trigonal elemental selenium [No. 154]
functional: DFT (PBE)
remark: doubtful: it relaxed to a cell whose proportions differ from the given one's by over 8%
computed E_g^dir: 1.225 eV
experimental value: smallest direct gap 1.95 eV (at an unstated temperature)